[r2SCAN] Ga2O3 (space group P6_3/mmc): unit cell dimension a = 3.144 Å, c lattice constant = 11.90 Å, density = 6.110 g/cc, mean nearest-neighbour (NN) spacing = 1.942 Å [lab value: Ga2O3 (α, R-3c): density = 6.4 g/cm³]
[PBEsol] GaAlN2 (space group R3m), (0001) biaxial strain, ε = +1.2%: unit cell dimension a = 3.177 Å, c lattice constant = 30.61 Å, density = 4.643 g/cc, mean nearest-neighbour (NN) spacing = 1.919 Å, shortest Ga–neighbor distance in the first coordination shell = 1.947 Å, d_max from Ga to its first coordination shell = 1.962 Å
[HSE06] Li2GeMoN4 (space group I-4): unit cell dimension a = 4.687 Å, c lattice constant = 8.589 Å, density = 4.198 g/cc, mean nearest-neighbour (NN) spacing = 1.912 Å, shortest Ge–neighbor distance in the first coordination shell = 1.848 Å, d_max from Ge to its first coordination shell = 1.848 Å
[r2SCAN] ScRhPtPd (space group Pmmm): unit cell dimension a = 3.925 Å, lattice parameter b = 3.934 Å, c lattice constant = 3.987 Å, density = 12.12 g/cc, mean nearest-neighbour (NN) spacing = 2.778 Å
[HSE06] Be2Zn3Se4Te (space group R3m): unit cell dimension a = 3.945 Å, c lattice constant = 48.47 Å, density = 5.014 g/cc, mean nearest-neighbour (NN) spacing = 2.380 Å, shortest Be–neighbor distance in the first coordination shell = 2.217 Å, d_max from Be to its first coordination shell = 2.438 Å
[HSE06] PbSe2 (space group Pa-3): unit cell dimension a = 7.238 Å, density = 6.396 g/cc, mean nearest-neighbour (NN) spacing = 2.602 Å, shortest Se–neighbor distance in the first coordination shell = 2.357 Å, d_max from Se to its first coordination shell = 2.357 Å
[r2SCAN] YScAl2N4 (space group P2/m), +2.4% biaxial strain in the (001) plane: unit cell dimension a = 5.480 Å, lattice parameter b = 3.198 Å, c lattice constant = 5.375 Å, density = 4.577 g/cc, mean nearest-neighbour (NN) spacing = 2.171 Å, shortest N–neighbor distance in the first coordination shell = 2.106 Å
[HSE06] ScAlN2 (space group P4/mmm), at 4.5 GPa: unit cell dimension a = 3.025 Å, c lattice constant = 4.286 Å, density = 4.232 g/cc, mean nearest-neighbour (NN) spacing = 2.139 Å, shortest Sc–neighbor distance in the first coordination shell = 2.139 Å, d_max from Sc to its first coordination shell = 2.143 Å
[r2SCAN] NiAu (space group P4/nmm), at 6 GPa: unit cell dimension a = 2.841 Å, c lattice constant = 6.750 Å, density = 15.59 g/cc, mean nearest-neighbour (NN) spacing = 2.497 Å, shortest Ni–neighbor distance in the first coordination shell = 2.364 Å, d_max from Ni to its first coordination shell = 2.945 Å
[r2SCAN+D3(BJ)] InSnSe3 (space group P-31m): unit cell dimension a = 6.791 Å, c lattice constant = 6.964 Å, density = 5.618 g/cc, mean nearest-neighbour (NN) spacing = 2.599 Å
[HSE06+D3] CaAgSeCl (space group R-3m): unit cell dimension a = 4.273 Å, c lattice constant = 37.57 Å, density = 4.401 g/cc, mean nearest-neighbour (NN) spacing = 2.749 Å
[r2SCAN] Ag3VSe4 (space group P-43m): unit cell dimension a = 6.162 Å, density = 4.901 g/cc, mean nearest-neighbour (NN) spacing = 2.457 Å
[r2SCAN] La3YS4 (space group Cmmm): unit cell dimension a = 8.242 Å, lattice parameter b = 11.60 Å, c lattice constant = 4.084 Å, density = 5.391 g/cc, mean nearest-neighbour (NN) spacing = 2.856 Å
[r2SCAN] YScGe2 (space group Amm2): unit cell dimension a = 3.868 Å, lattice parameter b = 4.161 Å, c lattice constant = 10.43 Å, density = 5.523 g/cc, mean nearest-neighbour (NN) spacing = 2.758 Å
[r2SCAN] Ba2Tl2O5 (space group Ima2), (001) biaxial strain, ε = -1.2%: unit cell dimension a = 17.00 Å, lattice parameter b = 6.208 Å, c lattice constant = 6.151 Å, density = 7.812 g/cc, mean nearest-neighbour (NN) spacing = 2.263 Å, shortest Ba–neighbor distance in the first coordination shell = 2.637 Å
[r2SCAN+rVV10] W2TiMoTe8 (space group Pmm2): unit cell dimension a = 3.574 Å, lattice parameter b = 14.05 Å, c lattice constant = 6.230 Å, density = 8.136 g/cc, mean nearest-neighbour (NN) spacing = 2.729 Å
[HSE06+D3] rhombohedral YOCl: unit cell dimension a = 3.778 Å, c lattice constant = 28.33 Å, density = 3.992 g/cc, mean nearest-neighbour (NN) spacing = 2.430 Å [lab value: a = 3.776, c = 27.95 Å]
[r2SCAN] zinc blende CdSe, uniaxial [111] strain of -3%: unit cell dimension a = 6.117 Å, density = 5.561 g/cc, mean nearest-neighbour (NN) spacing = 2.641 Å, shortest Cd–neighbor distance in the first coordination shell = 2.641 Å, d_max from Cd to its first coordination shell = 2.652 Å, mean transverse normal strain = 0.944 % [lab value: unstrained CdSe (sphalerite, F-43m): a = 6.05 Å (298 K), density = 5.674 g/cm³]
[r2SCAN+rVV10] NiC2N2SeS (space group Cm), uniaxial [010] strain of -1.5%: unit cell dimension a = 10.53 Å, lattice parameter b = 3.634 Å, c lattice constant = 6.133 Å, density = 3.220 g/cc, mean nearest-neighbour (NN) spacing = 1.433 Å, shortest N–neighbor distance in the first coordination shell = 1.162 Å
[r2SCAN] wurtzite AlAs, at 3 GPa: unit cell dimension a = 3.956 Å, c lattice constant = 6.509 Å, density = 3.837 g/cc, mean nearest-neighbour (NN) spacing = 2.426 Å, shortest As–neighbor distance in the first coordination shell = 2.426 Å, d_max from As to its first coordination shell = 2.435 Å [lab value: AlAs (F-43m) at ambient pressure: density = 3.73 g/cm³ (300 K)]
[r2SCAN] A15 Cr3Ge: unit cell dimension a = 4.547 Å, density = 8.078 g/cc, mean nearest-neighbour (NN) spacing = 2.340 Å, shortest Cr–neighbor distance in the first coordination shell = 2.273 Å, d_max from Cr to its first coordination shell = 2.784 Å [lab value: a = 4.645 Å (A15), density = 7.28 g/cm³ (cubic)]
[r2SCAN+D3(BJ)] SbI3Br2Cl6 (space group P-1), at 6 GPa: unit cell dimension a = 6.610 Å, lattice parameter b = 6.486 Å, c lattice constant = 7.303 Å, density = 4.774 g/cc, mean nearest-neighbour (NN) spacing = 2.450 Å, shortest Br–neighbor distance in the first coordination shell = 2.478 Å
[PBEsol] Rb2Cd2F4BrCl (space group I4mm), at 2 GPa: unit cell dimension a = 6.243 Å, c lattice constant = 10.69 Å, density = 4.678 g/cc, mean nearest-neighbour (NN) spacing = 2.404 Å, shortest F–neighbor distance in the first coordination shell = 2.220 Å, d_max from F to its first coordination shell = 2.228 Å
[HSE06] Cd3HgZn2Te6 (space group Cm), (100) biaxial strain, ε = +2%: unit cell dimension a = 19.38 Å, lattice parameter b = 4.626 Å, c lattice constant = 9.260 Å, density = 5.909 g/cc, mean nearest-neighbour (NN) spacing = 2.750 Å, shortest Cd–neighbor distance in the first coordination shell = 2.833 Å
[r2SCAN] SrPdSb (space group Cmcm): unit cell dimension a = 4.534 Å, lattice parameter b = 7.823 Å, c lattice constant = 9.290 Å, density = 6.366 g/cc, mean nearest-neighbour (NN) spacing = 2.904 Å, mean separation ⟨d⟩ between antimony and its 3 closest neighbors = 2.613 Å
[PBEsol] Mg3ZnO4 (space group Imm2): unit cell dimension a = 3.484 Å, lattice parameter b = 8.492 Å, c lattice constant = 6.016 Å, density = 3.775 g/cc, mean nearest-neighbour (NN) spacing = 2.005 Å
[r2SCAN] Sc4GaN5 (space group R-3m): unit cell dimension a = 3.154 Å, c lattice constant = 38.19 Å, density = 4.838 g/cc, mean nearest-neighbour (NN) spacing = 2.215 Å
[r2SCAN] InGaAl2N4 (space group I-4), (001) biaxial strain, ε = +3%: unit cell dimension a = 4.706 Å, c lattice constant = 8.712 Å, density = 5.069 g/cc, mean nearest-neighbour (NN) spacing = 1.946 Å, shortest N–neighbor distance in the first coordination shell = 1.899 Å, d_max from N to its first coordination shell = 2.158 Å
[r2SCAN+D3(BJ)] Ni2CuAgC8N8 (space group Amm2) (remark: doubtful: two programs disagree under rVV10): unit cell dimension a = 6.113 Å, mean separation ⟨d⟩ between copper and its 4 closest neighbors = 1.982 Å
[r2SCAN] Ba4P2O (space group Cmce): unit cell dimension a = 7.170 Å, lattice parameter b = 16.62 Å, c lattice constant = 7.495 Å, density = 4.663 g/cc, mean nearest-neighbour (NN) spacing = 2.880 Å, shortest O–neighbor distance in the first coordination shell = 2.610 Å
[r2SCAN] TiSiC2 (space group R3m), (0001) biaxial strain, ε = +2%: unit cell dimension a = 3.247 Å, c lattice constant = 31.65 Å, density = 3.446 g/cc, mean nearest-neighbour (NN) spacing = 1.946 Å, shortest Si–neighbor distance in the first coordination shell = 1.882 Å, d_max from Si to its first coordination shell = 1.970 Å
[r2SCAN] Y3Ru2Ni (space group P4/mmm), (110) biaxial strain, ε = +1%: unit cell dimension a = 3.405 Å, c lattice constant = 10.15 Å, density = 7.445 g/cc, mean nearest-neighbour (NN) spacing = 2.906 Å, shortest Y–neighbor distance in the first coordination shell = 2.887 Å, d_max from Y to its first coordination shell = 2.995 Å